Simulation summary

| Crystal | Space group | Case | Method | Remark | Result | lab value |
|---|---|---|---|---|---|---|
| triclinic Li3Y7Ge2S8 | P-1, no. 2 | - | r²SCAN | - | bulk modulus K 62 GPa | - |
| orthorhombic AgCu2PS4 | Pmn21, no. 31 | nickel on the copper site (Ni_Cu) | the study of a defect (r2SCAN, along one configuration coordinate) | - | room-temperature linewidth of the acceptor emission band 0.26 eV; total Huang-Rhys (HR) factor of the defect centre 5.8 | - |
| LuYCl6 | Fdd2 | - | r²SCAN | - | formation energy -2.60 eV/atom | - |
| half-Heusler ZrIrSb | - | - | r2SCAN+rVV10 | - | formation energy -1.09 eV/atom | - |
| rhombohedral InTa3S6 | R32, no. 155 | (0001) slab | r2SCAN+rVV10 | - | electron work function 4.54 eV | - |
| tetragonal LiCuZnGeS4 | I-4, no. 82 | - | HSE06+D3 | - | calculated direct band gap 2.61 eV; calculated band gap including spin-orbit coupling 2.61 eV; crystal density 3.80 g/cc; E_compound − E_competing phases 10 meV atom⁻¹ | - |
| Ca4GeSeS4 | P21/m | - | r2SCAN+rVV10 | - | crystal density 3.20 g/cc; E_compound − E_competing phases 30 meV atom⁻¹; atomization energy per atom 4.80 eV/atom | - |
| Ge3Se4Br4 | P-42m | (110) surface | r2SCAN+rVV10 | - | γ_surf 0.07 J m-2 | - |
| triclinic LiGdHg10Se4S8 | P1, no. 1 | - | r2SCAN+rVV10 | - | bulk modulus K 37 GPa | - |
| triclinic Ag10Si4O13 | P-1, no. 2 | - | r²SCAN | - | volume 13.6 Å³ per atom | volume = 13.58 Å³/atom (diffraction) |
| trigonal Ac2O3 | P-3m1, no. 164 | - | r2SCAN+rVV10 | - | crystal density 9.19 g/cc; atomization energy per atom 6.88 eV/atom | density = 9.19 g/cm³ (hexagonal La2O3 type, X-ray diffraction) |
| trigonal Li2YCuP2 | P3m1, no. 156 | - | r²SCAN | - | shear modulus 66 GPa; elastic modulus (E) 157 GPa | - |
| orthorhombic CaSiN2 | P212121, no. 19 | - | HSEsol | - | calculated band-gap energy 4.61 eV | CaSiN2 (orthorhombic, Pbca): optical gap = 4.16 eV (approximate value, diffuse reflection spectrum) |
| Mn2Au3 | P4132 | - | r²SCAN | - | bulk modulus K 121 GPa | - |
| cubic Ta2FeCo3Al2 | Pn-3m, no. 224 | - | r²SCAN | - | volume 13.0 Å³ per atom | - |
| tetragonal CaPb3W4O16 | P-4, no. 81 | (001) slab | r²SCAN | - | γ_surf 0.36 J m-2 | - |
| orthorhombic Hf2ZrPbB5 | Cmmm, no. 65 | - | r²SCAN | - | volume 12.9 Å³ per atom | - |
| monoclinic GeAs | C2/c, no. 15 | - | HSE06 | - | calculated band-gap energy 1.83 eV | GeAs (monoclinic layered, C2/m): band gap = 0.8 eV (single crystal, 77 K, scanning tunnelling spectroscopy) |
| LiGdMg14Se16 | I4/mmm | - | r²SCAN | - | crystal density 4.38 g/cc; E_compound − E_competing phases 166 meV atom⁻¹ | - |
| monoclinic Ni26Pt5AuGe29Si2B | Pm, no. 6 | (011) slab | PET-MAD, on structures that it relaxed and DFT didn't | on the Ge7B side of (011), O next to B, H to Ni and Pt | dissociative adsorption energy of H2O with fragments on neighboring sites, relaxed and evaluated with a machine-learned potential -1.33 eV | - |
| rhombohedral NiGaSn | R-3m, no. 166 | - | r²SCAN | - | shear modulus 41 GPa; elastic modulus (E) 110 GPa | - |
| hexagonal Ba2PtAuC8 | P-6m2, no. 187 | - | r²SCAN | - | crystal density 6.40 g/cc; E_compound − E_competing phases -8 meV atom⁻¹; atomization energy per atom 6.48 eV/atom; D(EF) 0.23 per eV per atom | - |
| orthorhombic Li2Nd2Si3 | Cmcm, no. 63 | hydrogen interstitial (H_i) | r²SCAN | 4f moments left out | binding energy for single-H insertion -0.12 eV; ΔV on adding one H atom 3.0 Å3; net cell magnetic moment change ΔM for one added H atom 0.00 μ_B | - |
| orthorhombic Sc3Si2S | Pmma, no. 51 | - | r²SCAN | - | crystal density 3.17 g/cc; E_compound − E_competing phases 205 meV atom⁻¹; atomization energy per atom 5.15 eV/atom; D(EF) 0.46 per eV per atom | - |